According to MACE-MPA-0+D3(BJ) (machine-learned potential), In2SiGeO7 in Cm has a G_Hill of 51.48 GPa, a Young's modulus E in the Hill approximation of 136.0 GPa, a Poisson's ratio (Voigt–Reuss–Hill average) of 0.321, a longitudinal sound velocity vl (polycrystalline) of 6.100 km/s, an aggregate shear-wave velocity VS of 3.130 km/s and a Debye temperature (elastic) of 447.3 K.
According to PBE+D3(BJ), GaSb has a G_Hill of 30.40 GPa, a Young's modulus E in the Hill approximation of 76.07 GPa, an elastic stiffness coefficient c11 of 79.13 GPa, an elastic stiffness coefficient c12 of 36.86 GPa, an elastic stiffness coefficient c44 of 38.79 GPa and a Poisson's ratio (Voigt–Reuss–Hill average) of 0.251. Experiment gives it a shear modulus of 34.2 GPa (isotropic average of measured elastic constants), a Young's modulus of 85 GPa (polycrystal, 298 K), a C11 of 88.5 GPa (single crystal, 298 K, adiabatic), a C12 of 40.27 GPa (zinc blende, 300 K), a C44 of 43.16 GPa (298 K, ultrasonic wave velocities) and a Poisson's ratio of 0.248 (isotropic average of measured elastic constants).
According to PBE, V2MnCoAs2 in R3m has a G_Hill of 82.66 GPa, a Young's modulus E in the Hill approximation of 215.2 GPa, an elastic stiffness coefficient c11 of 291.0 GPa, an elastic stiffness coefficient c12 of 126.3 GPa and an elastic stiffness coefficient c13 of 122.9 GPa.
At the r2SCAN level, lonsdaleite-type Sn shows a G_Hill of 25.51 GPa, a Young's modulus E in the Hill approximation of 64.06 GPa, an elastic stiffness coefficient c11 of 80.89 GPa, an elastic stiffness coefficient c12 of 28.63 GPa, an elastic stiffness coefficient c13 of 19.89 GPa and an elastic stiffness coefficient c33 of 94.72 GPa. In the lab, Sn (I41/amd) shows a Young's modulus of 50 GPa. In the lab, Sn (tetragonal, I41/amd) shows a shear modulus of 18 GPa (298 K).